With LDA, we obtain for 1T-stannic selenide a volume of 24.5 Å³/atom. In the lab, SnSe2 (P-3m1) shows a volume of 25.74 Å³/atom (diffraction).

With SevenNet-0 (machine-learned potential), we obtain for Pb$_2$BiTaO$_6$ (R$\bar{3}$) a volume of 15.6 Å³/atom.

Calculations on Al8NAs4Sb3 (P3m1) (at 1 GPa) with PBEsol yield a volume of 23.1 Å³/atom.

Calculations on HfTiGe2 (Pmmn) with WC yield a volume of 17.2 Å³/atom.

With PBEsol, we obtain for Ge$_{11}$Si (Cm) ((010) in-plane biaxial strain of -1%) a volume of 22.4 Å³/atom.

Calculations on LuEuWC$_2$ (Pnma) with PBE+U yield a volume of 17.8 Å³/atom.

With PBE, we obtain for 2H-silver indium oxide ((0001) in-plane biaxial strain of -2%) a volume of 14.9 Å³/atom. Experiment gives unstrained AgInO2 (R-3m) a volume of 14.63 Å³/atom (diffraction).

With PBEsol, we obtain for monoclinic aluminum orthoniobate (uniaxial strain ∥ [100]: +1.2%) a volume of 11.8 Å³/atom.